Ti2Ga (space group Cmcm), +3% shear strain between [001] and [100]
functional: mBEEF
remark: doubtful: the average over energy may be far from the value at the Fermi level itself, and can even change the other way
near-Fermi-level density of states (DOS, window half-width ≈ 0.2 eV): 0.910 states/eV per atom

C2Cl4N3P (space group Cmcm), -0.5% biaxial strain in the (001) plane
functional: HSE06+D3
longest center-to-vertex distance in the P coordination polyhedron: 1.608 angstrom

HfSiO4 (space group F-43m), uniaxially strained by +1.2% along [110]
functional: SCAN+rVV10
calculated minimum vertical band gap: 5.191 eV

HgGaCl4 (space group P-1)
functional: DD-PBE0
calculated minimum vertical band gap: 5.250 eV

UPd2Ge2 (space group I4/mmm)
functional: PBEsol+SOC
remark: not the ground state
net magnetization: 0.34 μ_B/atom

CuPbF6 (space group P-3)
functional: DFT-r2SCAN
near-Fermi-level density of states (DOS, window half-width ≈ 0.4 eV): 0.227 states/eV per atom
maximum spin magnetic moment on a single atom: 0.992 μ_B

C4H12AgN2O6 (space group C2/c)
functional: r2SCAN+D3(BJ)
bulk modulus K: 26 GPa

TiAg3 (space group P4/nmm)
functional: PET-MAD-S 1.6 (machine-learned potential)
Voigt–Reuss–Hill shear modulus: 39.55 GPa
Young's modulus E in the Hill approximation: 104.6 GPa
elastic tensor component C11: 156.8 GPa
elastic tensor component C12: 57.43 GPa
elastic tensor component C13: 83.00 GPa
elastic tensor component C33: 124.2 GPa

GaNbO4 (space group C2/m), uniaxially strained by +1.5% along [100]
functional: PET-OMat-S (machine-learned potential)
E(ε) − E(0): 1.262 meV/atom
uniaxial normal stress (compression negative): 2.085 GPa

GeSi2C2 (space group R3m), lattice parameters set to SnSi2C2 values
functional: TM
near-Fermi-level density of states (DOS, window half-width ≈ 0.2 eV): 0.120 states/eV per atom

Fe14CoNi (space group I4/mmm), +2% biaxial (001) strain at constant perpendicular cell length
functional: DFT-PBEsol
calculated band gap Eg: 0.00 eV

ordered Mg0.4Hg0.6Te (space group I-4m2)
functional: DFT-r2SCAN
Voigt–Reuss–Hill shear modulus: 13.70 GPa
Young's modulus E in the Hill approximation: 36.78 GPa
elastic tensor component C11: 62.52 GPa
elastic tensor component C12: 22.40 GPa
elastic tensor component C13: 33.29 GPa

WV3C2N2 (space group P-6m2)
functional: DFT-r2SCAN
remark: doubtful
V/N: 9.5 Å3/atom

Cd5OSe4 (space group I-4m2)
functional: DFT (LDA)
V/N: 24.4 Å3/atom

Cu3Ag2In (space group C2), on the lattice of Ag2Au3In
functional: DFT-PBEsol
average nearest-neighbour interatomic distance: 2.796 angstrom
average distance from the Cu site to its 12 nearest neighbors: 2.908 angstrom

LiFeBr2I2 (space group C2)
functional: DFT-r2SCAN
net magnetization: 0.00 μ_B/atom

MnV2Te4 (space group Cm)
functional: DFT-PBEsol
remark: doubtful
cell parameter a: 13.88 angstrom

PdAu (space group R-3m), (11-20) biaxial strain, ε = +3%
functional: EAM (force field)
V/N: 16.3 Å3/atom

In2SnS (space group I-42d), +4.5% biaxial (001) strain at constant perpendicular cell length
functional: MACE-MPA-0+D3(BJ) (machine-learned potential)
E(ε) − E(0): 36.78 meV/atom
average in-plane stress (σxx + σyy)/2 (tensile > 0): 3.848 GPa

Cu2TiN2 (space group P-3m1)
functional: RPA@r2SCAN
ΔEf: -0.37 eV/atom

PbZn3Se3Te (space group Imm2)
functional: PET-OMAD-S (machine-learned potential)
remark: without LO-TO splitting
highest optical phonon frequency at Γ: 221 cm^-1

Co2SbPO6 (space group Cmcm)
functional: DFT-r2SCAN
remark: not the ground state
ρ_calc: 5.007 g/cc
average nearest-neighbour interatomic distance: 1.785 angstrom
cell parameter a: 7.863 angstrom
lattice parameter b: 11.88 angstrom
lattice constant c: 5.206 angstrom
average distance from the Co site to its 5 nearest neighbors: 2.044 angstrom

CsH5P2O8 (space group P-1), (100) biaxial strain, ε = +1.5%
functional: DFT-PBEsol
V/N: 12.4 Å3/atom
experimental value: unstrained CsH5P2O8 (P-1): volume = 12.22 Å³/atom (diffraction)

Fe3Ir (space group P63/mmc), (0001) biaxial strain, ε = +1.5%
functional: PBEsol+DMFT
largest persistent d-electron local moment in the paramagnet: 0.488 μ_B
largest instantaneous d-electron local moment: 1.933 μ_B
quasi-particle mass in units of the bare band mass: 1.616